Simulation summary

lithium aluminum disulfide (R3m)
functional: SevenNet-l3i5 (machine-learned potential)
volume: 17.7 Å³ per atom

Sr2IrZn (R3m), (11-20) surface, 6.5 Å film
functional: r2SCAN+SOC
density of states within about 0.2 eV of the Fermi level: 0.709 states/eV per atom

AlCsTe2 (C2/c)
functional: BLYP
mean electron effective mass: 0.62 electron masses

PtBa (P6_3/mmc), Al_{Pt}, 25% Al-doped
functional: hybrid DFT (HSE06)
calculated gap between filled and empty levels: 0.000 eV

In2PtPd (P4/mmm)
functional: r2SCAN-L
density of states within about 0.4 eV of the Fermi level: 0.352 states/eV per atom
energy of mixing from PdIn and PtIn in the Pm-3m structure: -6.824 meV/atom

Bi2Ti6P (P-62m), (10-10) face, 18.8 Å slab
functional: hybrid DFT (HSE06)
density of states within about 0.2 eV of the Fermi level: 0.531 states/eV per atom

BaPdP (P63/mmc)
functional: MACE-MPA-0 (machine-learned potential)
volume: 24.5 Å³ per atom

Sn4CuAg3La2 (P-4m2), neutral Ag_{Sn} (site 2 of 3), 30-atom simulation cell, with respect to the elemental phases
functional: vdW-DF2
remark: doubtful: it includes the strain energy of another functional's geometry
formation energy: -0.39 eV

SnY2N (P6_3/mmc)
functional: PET-OMat-S (machine-learned potential)
volume: 20.9 Å³ per atom

zinc-blende CdSe (F-43m), Be substituting for Cd, 1 in 16
functional: ωB97X
calculated widest gap near the Fermi level: 5.592 eV
calculated gap between filled and empty levels: 5.592 eV
observed: undoped CdSe (zincblende, F-43m): band gap 1.7 eV (300 K)

SnPd6La2 (P-3m1), (10-11) face, 11.6 Å slab
functional: r2SCAN+D3(BJ)-ATM
density of states within about 0.2 eV of the Fermi level: 0.515 states/eV per atom

cubic antiperovskite Ca3GeO (Pm-3m), As substituting for O, 1 in 7
functional: hybrid DFT (HSE06)
calculated widest gap near the Fermi level: 0.356 eV
calculated gap between filled and empty levels: 0.000 eV
observed: undoped Ca3GeO (Imma): band gap 0.8 eV (powder, diffuse reflectance)

Al7P6Sb (R3), neutral P_{Sb}, calculated in a cell of 56 atoms
functional: DFT (r2SCAN)
mean outward shift of the defect site's first shell of neighbours: -0.200 Å
largest shift of a host atom: 0.203 Å

BiIn2NiPd (P3m1)
functional: HSE03
density of states within about 0.2 eV of the Fermi level: 0.392 states/eV per atom

Hf4Zr3N8 (C2/m), W substituting for Zr (site 2 of 2), 1 in 6
functional: N12
remark: doubtful: it includes the strain energy of another functional's geometry
substitution energy: 3.46 eV

Cd3SSeTe (Cc), (010) face, 3.8 Å slab
functional: DFT-PBEsol
calculated band gap: 1.83 eV